Simulation summary

crystal; space group; system; measured; method; lattice thermal conductivity along c at 300 K by the Boltzmann equation in r2SCAN [W/(m K)]
Cu2ZnSiTe4; I-4; temperature: 300; -; r2SCAN; 7.49
ordered SiTe0.5Se1.5; C2, No. 5; temperature: 300; -; r2SCAN+rVV10; 6.32
Cs4MgBi2; P2_1/c, No. 14; temperature: 300; -; r2SCAN; 0.23
AlNbO4; I4_1md, No. 109; temperature: 300; AlNbO4 (C2/m): thermal conductivity = 2 W/(m K) (polycrystal, 90.6% dense, 298 K, laser flash with DSC heat capacity); r2SCAN; 5.54
SrB2C8; Ima2, No. 46; temperature: 300; -; r2SCAN; 77.87
SiPO3N; P1; temperature: 300; -; r2SCAN; 26.22
AlAsO4; Cmmm, No. 65; temperature: 300, grain: 20; -; r2SCAN; 68.36
ZnB2Se4; I-4, No. 82; temperature: 300, grain: 20; -; r2SCAN; 14.42
AlP; P4_2/mnm, No. 136; temperature: 300; AlP (zincblende, F-43m): thermal conductivity = 90 W/(m K) (298 K); r2SCAN+rVV10; 67.14
Si3N4; P6_3/m, No. 176; temperature: 300; Si3N4 (β, P63/m): thermal conductivity = 180 W/(m K) (along c, individual grain in sintered ceramic, thermoreflectance microscopy); r2SCAN; 263.98
LuInO3; R-3, No. 148; temperature: 300; -; r2SCAN; 11.26
PbTeO3; P4_1, No. 76; temperature: 300; -; r2SCAN; 0.78